First-principles data

1. PrCoSb2 in P4/nmm: r2SCAN (remark: 4f moments left out) total magnetic moment per atom 0.00 μB per atom
2. SrCrO4(010) slab in P2_1/c: band alignment in G0W0 (on r2SCAN's bands) G0W0 ionization potential of the most stable surface 8.71 eV, G0W0 electron affinity 3.43 eV
3. NaAs2F7 in C2: r2SCAN ΔH_f -2.41 eV atom⁻¹
4. LaAuSi in I4_1md: r2SCAN atomic volume 23.4 Å³/atom
5. rocksalt YN in Fm-3m: PBE total magnetic moment per atom 0.00 μB per atom
6. TlLuS2 in P63/mmc: r2SCAN+rVV10 total magnetic moment per atom 0.00 μB per atom
7. ThCo2P2 in I4/mmm: r2SCAN atomic volume 15.1 Å³/atom
8. 3C-BN (thickness 10 µm, doping 1e16 cm⁻³): VASP (PBE) breakdown voltage 2970 V, E_max at breakdown 4.29 MV/cm, electron v_d at breakdown 1.56 10⁷ cm/s, E_th for impact ionization by holes 6.45 eV
9. antiperovskite Ba3SnO(110) slab in Pm-3m: PBE γ_surf 0.42 J m⁻²
10. Ba2Ge in Pnma: r2SCAN ΔH_f -0.64 eV atom⁻¹
11. TiIr in P4/mmm: r2SCAN atomic volume 14.9 Å³/atom; vs measured: volume 14.74 Å³/atom (diffraction)
12. LaRhO3 in R-3c: r2SCAN crystal density 7.77 g/cm^3, energy above the convex hull of competing phases 20 meV per atom, cohesive energy (E_coh) 5.95 eV atom⁻¹; vs measured: LaRhO3 (perovskite, Pnma): density 7.866 g/cm³ (from unit-cell volume)
13. LiAc2Ru in Fm-3m: r2SCAN ΔH_f -0.01 eV atom⁻¹
14. MgO in P6_3/mmc: HSE06 calculated E_g (direct) 6.25 eV; vs measured: MgO (Fm-3m): band gap 7.8 eV
15. EuFeF6 in R-3: r2SCAN crystal density 4.07 g/cm^3, energy above the convex hull of competing phases 71 meV per atom, cohesive energy (E_coh) 4.75 eV atom⁻¹
16. BaZnF4 in Cmc2_1: PET-OMat, on slabs that it relaxed and DFT didn't weighted surface energy of the Wulff shape (slabs relaxed by MLIP only) 0.40 J m⁻², fraction of the equilibrium crystal shape covered by its dominant {hkl} family, from slabs relaxed only with a machine-learning potential 36 %, equilibrium crystal shape (ECS) flatness with MLFF-only slab relaxation 1.38, Wulff shape elongation (slabs relaxed with an MLIP only) 1.25, Wulff shape sphericity from slabs relaxed only with a machine-learned potential 0.90
17. YPt3 in P6_3/mmc, interstitial H: r2SCAN binding energy of a single interstitial H atom 0.36 eV, volume occupied by a single inserted H atom 3.6 Å3, net spin moment change of the simulation cell after inserting one hydrogen atom 0.00 Bohr magnetons
18. ErAsSe in Pnma: r2SCAN (remark: 4f moments left out) total magnetic moment per atom 0.00 μB per atom
19. SiSb in P6_3/mmc: r2SCAN total magnetic moment per atom 0.00 μB per atom
20. Ruddlesden-Popper SrLa2Al2O7, gap: HSE06, wavelength: 589, thickness: 500: an independent-particle absorption spectrum (r2SCAN, shifted to HSE06's gap) Abbe coefficient 48.7
21. MgRh6As4 in P-6m2: r2SCAN atomic volume 15.2 Å³/atom; vs measured: volume 15.03 Å³/atom (diffraction)
22. ThCoSi3 in I4mm: r2SCAN+rVV10 ΔH_f -0.66 eV atom⁻¹
23. Li3ErCl6 in P321: r2SCAN+rVV10 (remark: 4f moments left out) total magnetic moment per atom 0.00 μB per atom
24. H|Ge2Si3|Cl at −1% strain with 5×10¹² holes per cm²: our DFT code (LDA, rigid bands) Stark shift of the band gap 133 meV, capacitive equivalent thickness 1.89 nm
25. TlCoS2 in R-3m: r2SCAN+rVV10 total magnetic moment per atom 0.00 μB per atom
26. HS–Si–NH–Si(O)–PH2 dimer configuration (strain = −0.5%): PBE destabilization energy from strain and crowding 1.17 eV per dimer
27. K3VO4 in P2_13: DD-r2SCANH offset of the lowest direct gap above the band gap computed with DD-r²SCANH 0.00 eV
28. NaMgH3 in R-3: HSE06 calculated band gap 4.91 eV
29. Y2NiPt in Fm-3m: r2SCAN crystal density 8.85 g/cm^3, energy above the convex hull of competing phases 62 meV per atom, cohesive energy (E_coh) 5.44 eV atom⁻¹, Fermi-level density of states 0.60 per eV per atom
30. LaMg3(111) slab in Fm-3m: r2SCAN+rVV10 γ_surf 1.11 J m⁻²
31. PbThF8 in P21212: r2SCAN+rVV10 atomic volume 12.5 Å³/atom
32. CrO3 in Ama2, compare: mixture: BEEF-vdW against the same mixture BEEF-vdW energy relative to the mixture of competing phases -222 meV per atom